Computed values

As$_2$Ga$_6$InSb$_5$ [R3m, no. 160]
functional: DFT (PBEsol)
a: 4.276 Å
c-axis lattice parameter: 73.52 Å
ρ: 5.528 g/cm^3
mean nearest-neighbour distance: 2.585 Å

Li4InH4 [I4/m]
functional: PET-OMat-S (machine-learned potential)
cell volume per atom: 10.6 Å³/atom

AgAlSeTe [Cc, no. 9], (001) biaxial strain, ε = -2.4%
functional: DFT (PBE)
calculated energy band gap: 1.06 eV

Mg2TiSiO6 [R-3], R-3 order with 100% unlike pairs
functional: r2SCAN meta-GGA
remark: doubtful
electron effective mass m*: 2.29 mₑ

BaGe$_2$MgO$_8$Sr$_2$ [P-3m1, no. 164], (0001) biaxial strain, ε = -3%
functional: PBE+D3(BJ)
remark: doubtful
harmonic mean of the directional hole effective masses: 1.461 mₑ

InS [P63/mmc], started as wurtzite
functional: PBE+D3(BJ)
cell volume per atom: 27.1 Å³/atom
experiment: InS (Pnnm): volume = 23.29 Å³/atom (diffraction)

Li$_6$S$_4$Zn [P6$_3$mc, no. 186]
functional: DFT (PBEsol)
electron effective mass m*: 0.35 mₑ

Ge$_3$Ir$_4$Si [Cm, no. 8]
functional: DFT (PBEsol)
density of states within about 0.2 eV of the Fermi energy: 0.283 states/eV per atom

BiInO$_3$ [Pnma, no. 62], (001) biaxial strain, ε = +3%
functional: PET-OMAD-S+D3(BJ) (machine-learned potential)
cell volume per atom: 13.8 Å³/atom
experiment: unstrained BiInO3 (Pnma): volume = 13.99 Å³/atom (diffraction)

GeS$_2$Se$_2$Sn, atomically thin sheet
functional: DFT (PBE)
calculated energy band gap: 0.44 eV

GaS, sheet, +1.6% uniaxial strain along a shortest lattice vector, other dimensions held
functional: PW91
CBM depth below vacuum: 4.25 eV

Al$_7$Co$_4$Ir [Pmmm, no. 47]
functional: DFT (PBEsol)
density of states within about 0.4 eV of the Fermi energy: 0.633 states/eV per atom

GeO$_6$Ti$_2$ [C2, no. 5]
functional: DFT (PBE)
frequency of the lowest Γ-point optical mode (negative values denote imaginary frequencies): 83.19 cm⁻¹

GaIn$_3$Se$_3$Te [P3m1, no. 156], +1% axial strain in the [11-20] direction
functional: PBE+D3(BJ)
a: 4.047 Å
c-axis lattice parameter: 16.50 Å
ρ: 5.491 g/cm^3
mean nearest-neighbour distance: 2.653 Å
shortest bond length from In to its first coordination sphere: 2.619 Å
maximum first-shell bond length around indium: 2.792 Å

Ga$_2$NbO$_8$Ta [I-4m2, no. 119]
functional: DFT-LDA
electron effective mass m*: 1.35 mₑ

Mg$_2$O$_6$SiSn [R3, no. 146]
functional: DFT (PBEsol)
calculated energy band gap: 3.51 eV

C$_4$Ge$_3$Si$_7$ [Imm2, no. 44], (001) biaxial strain, ε = -1.5%
functional: DFT (PBEsol)
density of states within about 0.4 eV of the Fermi energy: 0.158 states/eV per atom
E$_{strained}$ − E$_{unstrained}$: 4.450 meV/atom
average in-plane normal stress (+ tensile, − compressive): -3.463 GPa

SrPtAs [P63/mmc], -3.6% uniaxial strain along [1-100], other dimensions held
functional: PET-OMat-S (machine-learned potential)
remark: without LO-TO splitting
highest phonon wavenumber at q = 0 (without LO–TO splitting): 231 cm⁻¹

alpha-CaF$_2$, at a pressure of 2.5 GPa
functional: DFT (PBEsol)
calculated direct band gap: 7.628 eV
experiment: CaF2 (fluorite, Fm-3m) at ambient pressure: smallest direct gap = 11.7 eV (single crystal, Γ15-Γ1 interband transition, above exciton peak, reflection spectra)

In3AlN4 [Pc]
functional: DFT-LDA
harmonic mean of the directional hole effective masses: 0.292 mₑ

AlGaInN$_3$ [P3m1, no. 156], (0001) biaxial strain, ε = +0.75%
functional: PET-MAD-S 1.6+D3(BJ) (machine-learned potential)
E$_{strained}$ − E$_{unstrained}$: 1.627 meV/atom
average in-plane normal stress (+ tensile, − compressive): 2.756 GPa

FeO$_6$Pb$_2$Ta [Fm-3m, no. 225]
functional: DFT (PBEsol)
net magnetization: 0.50 μ_B/atom

beta-N$_4$Si$_3$ [P6$_3$/m, no. 176], +2% axial strain in the [0001] direction
functional: DFT (PBEsol)
remark: doubtful
E$_{strained}$ − E$_{unstrained}$: 6.132 meV/atom

MoS$_2$Se$_2$V [P-6m2, no. 187], (0001) biaxial strain, ε = +2.4%
functional: PBE+D3(BJ)
(0001) out-of-plane strain: -0.892 %